Sn5Te6 (R-3m) by optB86b-vdW → volume per atom 32.0 Å^3/atom
Sm3Mg2In (P-3m1) by r2SCAN → volume per atom 28.2 Å^3/atom
HfMoAl (Cmcm) by r2SCAN → volume per atom 17.6 Å^3/atom
NaCaBe2(BO3)2F (Cc) by r2SCANh → volume per atom 10.0 Å^3/atom; vs observed: volume = 10.10 Å³/atom (293 K, diffraction)
La6Rh3Pd (P21/m) by r2SCAN → volume per atom 29.2 Å^3/atom
Nb2Pd (I4/mmm) by r2SCAN → volume per atom 17.2 Å^3/atom
ZnAlSbTe (Pmm2) by r2SCAN → volume per atom 29.1 Å^3/atom
K4MnO4 (P-1) by r2SCAN → volume per atom 18.1 Å^3/atom
double perovskite Sr2ZnTeO6 (I4/m) by r2SCAN+U → volume per atom 12.6 Å^3/atom
Zr5CuPb3 (P63/mcm) by r2SCAN → volume per atom 21.9 Å^3/atom
K2Zn6O7 (P42/mnm) by r2SCANh → volume per atom 12.9 Å^3/atom; vs observed: K2Zn6O7 (P42nm): volume = 13.20 Å³/atom (diffraction)
Zr4ZnSi (P4/mcc) by r2SCAN → volume per atom 19.8 Å^3/atom
V3Sb (Pm-3m) by r2SCAN → volume per atom 15.0 Å^3/atom; vs observed: V3Sb (Pm-3n): volume = 14.71 Å³/atom (diffraction)
Zr5GaSb3 (P63/mcm) by r2SCAN → volume per atom 21.1 Å^3/atom
La6Ir3Sn (P21/m) by r2SCAN → volume per atom 30.6 Å^3/atom
Zn2MnTa2O8 (C2/c) by r2SCAN+U → volume per atom 11.5 Å^3/atom; vs observed: volume = 11.48 Å³/atom (diffraction)
CeSiO4 (I41/amd) by r2SCAN → volume per atom 12.7 Å^3/atom; vs observed: volume = 12.49 Å³/atom (diffraction)
GeO (P212121) by r2SCANh → volume per atom 15.3 Å^3/atom
L10 MnIr by r2SCAN → volume per atom 13.6 Å^3/atom; vs observed: volume = 13.53 Å³/atom (diffraction)
Zr4Co2N (Fd-3m) by r2SCAN → volume per atom 16.1 Å^3/atom
NaC10NF14 (P-1) by r2SCAN → volume per atom 12.1 Å^3/atom; vs observed: volume = 11.76 Å³/atom (100 K, diffraction)
KTi(HPO4)(PO4) (Pc) by r2SCAN+U → volume per atom 13.5 Å^3/atom
Zr3O (R32) by r2SCAN → volume per atom 18.0 Å^3/atom; vs observed: Zr3O (R-3c): volume = 17.83 Å³/atom (diffraction)
KYP4O12 (C2/c) by r2SCAN+rVV10 → volume per atom 12.6 Å^3/atom; vs observed: volume = 12.97 Å³/atom (293 K, diffraction)